{"formula": "SnPtS2SeTe", "sg": "Pm", "case": "2 + 2 superlattice", "xc": "PBEsol", "crystallographic density D_x [g/cm3]": 6.962, "average nearest-neighbour interatomic distance [Å]": 2.525, "unit cell dimension a [Å]": 5.723, "b-axis lattice constant [Å]": 3.765, "lattice constant c [Å]": 12.94, "β angle of the conventional unit cell [degrees]": 90.42}
{"formula": "tetragonal Al2GeMn2Si", "sg": "P4mm", "case": "periodic 1/1 multilayer", "xc": "PBEsol", "crystallographic density D_x [g/cm3]": 5.226, "average nearest-neighbour interatomic distance [Å]": 2.454, "unit cell dimension a [Å]": 3.818, "lattice constant c [Å]": 5.766, "mean bond length at the Ge site for 9-fold coordination [Å]": 2.582, "mean bond length at the Si site for 9-fold coordination [Å]": 2.555}
{"formula": "MnP-type PdGe", "sg": "Pnma", "xc": "PBE", "crystallographic density D_x [g/cm3]": 8.954, "average nearest-neighbour interatomic distance [Å]": 2.519, "unit cell dimension a [Å]": 5.829, "b-axis lattice constant [Å]": 3.606, "lattice constant c [Å]": 6.319, "mean bond length at the Pd site for 10-fold coordination [Å]": 2.766, "measured": "a = 5.782, b = 3.481, c = 6.259 Å (on the paper's own axes)"}
{"formula": "trigonal Co4FeMnNi2", "sg": "P3m1", "case": "periodic 1/1 multilayer", "xc": "PBEsol", "crystallographic density D_x [g/cm3]": 9.267, "average nearest-neighbour interatomic distance [Å]": 2.419, "unit cell dimension a [Å]": 2.453, "lattice constant c [Å]": 15.95, "mean bond length at the Fe site for 12-fold coordination [Å]": 2.472, "mean bond length at the Mn site for 12-fold coordination [Å]": 2.432}
{"formula": "Ca2TeSe", "sg": "P4/nmm", "case": "4 + 4 superlattice", "xc": "PBEsol", "crystallographic density D_x [g/cm3]": 4.194, "average nearest-neighbour interatomic distance [Å]": 2.963, "unit cell dimension a [Å]": 4.321, "lattice constant c [Å]": 24.32, "mean bond length at the Te site for 6-fold coordination [Å]": 3.093, "mean bond length at the Se site for 6-fold coordination [Å]": 3.008}
{"formula": "trigonal Cd2EuSb2", "sg": "P-3m1", "xc": "PBE", "crystallographic density D_x [g/cm3]": 6.802, "average nearest-neighbour interatomic distance [Å]": 2.998, "unit cell dimension a [Å]": 4.787, "lattice constant c [Å]": 7.630, "mean bond length at the Sb site for 7-fold coordination [Å]": 3.104, "measured": "a = 4.693, c = 7.707 Å (trigonal, single crystal, single-crystal X-ray diffraction)"}
{"formula": "In2AlGaSSe3", "sg": "P3m1", "case": "1 + 1 superlattice", "xc": "PBE+D3(BJ)", "crystallographic density D_x [g/cm3]": 4.760, "average nearest-neighbour interatomic distance [Å]": 2.534, "unit cell dimension a [Å]": 3.833, "lattice constant c [Å]": 16.32, "mean bond length at the Ga site for 4-fold coordination [Å]": 2.472, "mean bond length at the Al site for 4-fold coordination [Å]": 2.523}
{"formula": "monoclinic BiSb", "sg": "P2/m", "case": "periodic 1/1 multilayer", "xc": "PBE", "crystallographic density D_x [g/cm3]": 7.934, "average nearest-neighbour interatomic distance [Å]": 2.975, "unit cell dimension a [Å]": 4.694, "b-axis lattice constant [Å]": 4.498, "lattice constant c [Å]": 6.578, "β angle of the conventional unit cell [degrees]": 94.64, "measured": "BiSb (R-3m): density 8.392 g/cm³ (284.15 K, specific gravity of Bi-Sb alloy)"}
{"formula": "Mn2SbAs", "sg": "P-3m1", "case": "4 + 4 superlattice", "xc": "PBEsol", "crystallographic density D_x [g/cm3]": 7.597, "average nearest-neighbour interatomic distance [Å]": 2.553, "unit cell dimension a [Å]": 3.747, "lattice constant c [Å]": 22.05, "mean bond length at the Sb site for 6-fold coordination [Å]": 2.615, "mean bond length at the As site for 6-fold coordination [Å]": 2.517}
{"formula": "tetragonal Ge2SiTi", "sg": "P-4m2", "case": "periodic 2/2 multilayer", "xc": "PBE", "crystallographic density D_x [g/cm3]": 3.892, "average nearest-neighbour interatomic distance [Å]": 2.459, "unit cell dimension a [Å]": 3.984, "lattice constant c [Å]": 11.90, "mean bond length at the Si site for 4-fold coordination [Å]": 2.434, "mean bond length at the Ti site for 4-fold coordination [Å]": 2.539}
{"formula": "orthorhombic Ga2O3", "sg": "Cmc21", "xc": "PBEsol", "crystallographic density D_x [g/cm3]": 4.325, "average nearest-neighbour interatomic distance [Å]": 1.805, "unit cell dimension a [Å]": 9.963, "b-axis lattice constant [Å]": 5.686, "lattice constant c [Å]": 5.082, "mean bond length at the Ga site for 4-fold coordination [Å]": 1.848, "measured": "Ga2O3 (corundum, R-3c): density 6.44 g/cm³ (calculated from unit cell)"}
{"formula": "trigonal PdPtSe2Te2", "sg": "P3m1", "case": "periodic 1/1 multilayer", "xc": "PBEsol", "crystallographic density D_x [g/cm3]": 9.151, "average nearest-neighbour interatomic distance [Å]": 2.598, "unit cell dimension a [Å]": 3.909, "lattice constant c [Å]": 9.798, "mean bond length at the Pd site for 6-fold coordination [Å]": 2.608, "mean bond length at the Pt site for 6-fold coordination [Å]": 2.613}
{"formula": "4H-SeZn", "xc": "PBE", "crystallographic density D_x [g/cm3]": 5.077, "average nearest-neighbour interatomic distance [Å]": 2.483, "unit cell dimension a [Å]": 4.054, "lattice constant c [Å]": 13.27, "mean bond length at the Se site for 4-fold coordination [Å]": 2.484, "measured": "SeZn (F-43m): density 5.26 g/cm³ (theoretical density)"}
{"formula": "monoclinic C2GeSi4Sn", "sg": "Pm", "case": "periodic 3/3 multilayer", "xc": "PBE", "crystallographic density D_x [g/cm3]": 3.997, "average nearest-neighbour interatomic distance [Å]": 2.058, "unit cell dimension a [Å]": 7.287, "b-axis lattice constant [Å]": 3.641, "lattice constant c [Å]": 15.39, "β angle of the conventional unit cell [degrees]": 90.12}
{"formula": "Zr2CN", "sg": "P-3m1", "case": "3 + 3 superlattice", "xc": "PBEsol", "crystallographic density D_x [g/cm3]": 7.035, "average nearest-neighbour interatomic distance [Å]": 2.281, "unit cell dimension a [Å]": 3.218, "lattice constant c [Å]": 16.46, "mean bond length at the N site for 6-fold coordination [Å]": 2.317, "mean bond length at the C site for 6-fold coordination [Å]": 2.303}
{"formula": "tetragonal CuFe2Ni", "sg": "P4/mmm", "xc": "PBE", "crystallographic density D_x [g/cm3]": 8.339, "average nearest-neighbour interatomic distance [Å]": 2.518, "unit cell dimension a [Å]": 2.522, "lattice constant c [Å]": 7.322, "mean bond length at the Cu site for 12-fold coordination [Å]": 2.571}